C9H6CrO3 in P21/m, at 2 GPa by rVV10 (remark: doubtful: the cell isn't fully relaxed) -> effective mass of electrons 2.30 mₑ
Ag2ZnSnS4 in No. 112 by DFT-PBEsol -> calculated min. direct gap 0.264 eV
C10H6Cl2CuI4N2 in No. 2 by HSE06+D3(BJ) (remark: doubtful: the cells may be in different spin or electronic states, so their differences needn't come from the stated change) -> calculated E_gap 2.7 eV
Rb2Li4Ac2BiSb3 in No. 8 by SOGGA -> calculated E_gap 0.7 eV
BaZn2P2 in P-3m1 by DFT-r2SCAN -> E_form -0.8 eV atom⁻¹
PbHgS2 in No. 156 by SCAN -> calculated min. direct gap 0.913 eV
IrN2 in No. 14, -2.25% biaxial strain parallel to (100), zero out-of-plane strain by DFT-HSE06 (remark: doubtful) -> m_h* (harmonic average over directions) 0.405 mₑ
MoNi2 in No. 191 by EAM (force field) -> B_0 130 GPa
Ga6NP4As in No. 156 by optB88-vdW (remark: doubtful: it includes the strain energy of another functional's geometry) -> E_form -0.3 eV atom⁻¹
In4Sb3PS4 in No. 8 by DFT-PBEsol -> volume 25 A^3/atom
ZnO in P3m1, +2.4% biaxial strain in the (0001) plane by BLYP -> volume 13 A^3/atom; vs experiment: unstrained ZnO (P63mc): volume 11.90 Å³/atom (293 K, diffraction)
CrGaB2O6 in No. 148, parallel spin configuration by DFT-PBEsol -> volume 9 A^3/atom
HgCdSeTe in Pmm2, Pmm2 order with 67% unlike pairs by DFT-r2SCAN -> energy relative to the ordered P-4m2 structure 2.903 meV per atom
Mg2SiO4 in No. 12 by TPSS -> m_h* (harmonic average over directions) 4.017 mₑ, median ħω of optical transitions 12.07 eV
MoGe2 in Pnma by r2SCAN+D3(BJ) -> volume 15 A^3/atom; vs experiment: volume 15.65 Å³/atom (diffraction)
Y2ZnSb4 in No. 115 by DFT-HSE06 -> DOS near E_F (about ±0.2 eV) 0.234 states/eV per atom
PtAg3 in No. 221 by DFT-PBEsol -> volume 16 A^3/atom
Ce2O2S in No. 164, +3% biaxial strain parallel to (0001), zero out-of-plane strain by DFT-PBEsol (remark: doubtful: the average over energy may be far from the value at the Fermi level itself, and can even change the other way) -> spin polarisation near the Fermi level 93.04 %
Ge3Si4C3 in No. 8, +1.5% biaxial strain parallel to (100), zero out-of-plane strain by GFN1-xTB (tight binding) -> calculated E_gap 0.2 eV
FeOCl, sheet by DFT-PBEsol (remark: not the ground state) -> E_vac − E_F 6.3 eV
Ti2Co in No. 139, ε = +2.4% along [110], all other strain components zero by DFT-HSE06 -> DOS near E_F (about ±0.2 eV) 0.542 states/eV per atom, spin polarisation near the Fermi level 17.80 %, highest spin magnetic moment among all atomic sites 1.700 Bohr magnetons, energy relative to the unstrained structure 6.180 meV per atom, applied uniaxial stress (σ > 0 for tension) 5.387 GPa
MnNiS2O8 in No. 164 by rev-vdW-DF2+U+SOC -> net spin moment 0.6 Bohr magnetons per atom
HfTaV2O6 in No. 146, under an applied pressure of 5 GPa by DFT-HSE06 -> highest spin magnetic moment among all atomic sites 2.476 Bohr magnetons
BaCeMn2O6 in No. 123 by LDA+U+SOC -> net spin moment 0.7 Bohr magnetons per atom